WSSe, two-dimensional structure
functional: LDA
unit-cell parameter a: 3.191 Å
average distance from each atom to its closest neighbor: 2.433 Å
thickness between the outermost atoms: 3.235 Å

C₇Sn in Cm
functional: GFN1-xTB (tight binding)
remark: doubtful: it relaxed to a cell whose proportions differ from the given one's by over 8%
density of states N(E) averaged over approximately EF ± 0.2 eV: 0.270 states/eV per atom

NaLaTi2O6 in Amm2, +2.4% biaxial strain in the (010) plane, other dimensions held
functional: PBEsol
remark: doubtful
hole conductivity effective mass (directional harmonic mean): 1.299 m_e

TiHfCN in P4/mmm
functional: PET-OMAD-S (machine-learned potential)
ΔEf: -1.49 eV per atom

Sn in Pm3̄m
functional: MS2
density of states N(E) averaged over approximately EF ± 0.2 eV: 0.548 states/eV per atom
mean magnitude of the group velocity on the Fermi surface: 13.42 10⁵ m/s

CSi7 in R3, +1.6% biaxial strain in the (0001) plane
functional: PBEsol
density of states N(E) averaged over approximately EF ± 0.2 eV: 0.139 states/eV per atom
E_strained − E_unstrained: 5.144 meV/atom
average in-plane stress (σxx + σyy)/2 (tensile > 0): 3.296 GPa

ordered Ge₀.₈Si₀.₂ in Imma
functional: PBEsol
longest Ge bond length in the first coordination shell: 2.454 Å

PbZnSe2 in R-3m
functional: PBE
remark: doubtful: it includes the strain energy of another functional's geometry
ΔEf: -0.43 eV per atom

m-ZrO₂, -1.5% equibiaxial strain in (001)
functional: PBE
volume per atom: 11.8 Å3/atom
measured: unstrained ZrO2 (P21/c): volume 11.74 Å³/atom (diffraction)

defect chalcopyrite CdIn₂Te₄
functional: PBEsol
volume per atom: 34.5 Å3/atom
measured: volume 34.10 Å³/atom (diffraction)

Ge₂SbAlTe₅ in P3m1
functional: LDA
volume per atom: 26.6 Å3/atom

ZrTiTe4, sheet
functional: LDA
remark: doubtful
density of states N(E) averaged over approximately EF ± 0.2 eV: 0.354 states/eV per atom